Calculated properties

GGA-PBEsol predicts that magnesium tin nitride (MgSnN2) in R3m, rhombohedral (+2% isotropic strain within the (11-20) plane) (remark: without LO-TO splitting) has a top zone-centre optical mode of 647 cm^-1.

r²SCAN predicts that strontium hafnium sulfide (SrHfS3) in P3m1, trigonal has a directionally averaged hole effective mass (harmonic mean) of 0.693 m0.

EAM (force field) predicts that intermetallic FeCoPtNi5 in P4/mmm, tetragonal has a c44 of 113.2 GPa.

PBE+rVV10L gives lanthanum dititanate (La2Ti2O7) in Cmc21, orthorhombic (uniaxial [010] strain of -2.4%) a computed electronic band gap of 2.9 eV. Experimentally, unstrained La2Ti2O7 (P21) has an optical gap of 4.0 eV.

LDA predicts that zincblende Si0.5Sn0.5 has a volume of 26 A^3/atom.

Stillinger-Weber (force field) predicts that zincblende mercury(II) selenide in F-43m, cubic (-1.2% isotropic strain within the (111) plane) has a strain energy per atom of 2.211 meV atom⁻¹ and an average in-plane stress (tensile positive) of -1.059 GPa.

LDA gives SbFeO3 in R3m, rhombohedral (uniaxial [1-100] strain of +4.5%) a volume of 11 A^3/atom.

GGA-PBEsol gives CZSiS (Cu2ZnSiS4) in I-4, tetragonal (cell parameters taken from Cu2ZnSiSe4) a mean distance to the closest neighbouring atom of 2.311 angstrom and a mean S-site bond distance (CN = 4) of 2.387 angstrom.

HSE06@PBE predicts that MoSTe in R3m, rhombohedral (uniaxial [1-100] strain of -1%) has a computed electronic band gap of 0.9 eV.

SevenNet-l3i5 (machine-learned potential) predicts that NaLiTiCoO4 in Cm, monoclinic ([001]–[010] shear strain: +1.5%) has a strain energy per atom of 0.215 meV atom⁻¹ and a τ_shear of 0.645 GPa.

PET-MAD-S 1.6 (machine-learned potential) gives Si2CGe in R3m, rhombohedral a volume of 15 A^3/atom.

LAK predicts that the barium palladium oxide Ba4PdO6 in R-3c, rhombohedral has a directionally averaged hole effective mass (harmonic mean) of 1.484 m0.

PET-OMat-S (machine-learned potential) gives the lead silicide Pb3Si in P3m1, trigonal (remark: doubtful: it relaxed to a cell whose proportions differ from the given one's by over 8%) an enthalpy of formation of 0.4 eV atom⁻¹.

PET-OMat-S+D3(BJ) (machine-learned potential) gives ZrMo2O8 in P-3m1 (+0.75% biaxial strain in the (0001) plane) a volume of 16 A^3/atom. As measured, unstrained ZrMo2O8 (C2/c) has a volume of 13.00 Å³/atom (diffraction).

optB88-vdW gives Pt2ZrGeN4 in Cm, monoclinic an enthalpy of formation of 0.1 eV atom⁻¹.

PET-MAD-S 1.6 (machine-learned potential) predicts that CuPt-ordered Ga2AsSb in R3m (-1% uniaxial strain along [0001]) has a volume of 26 A^3/atom.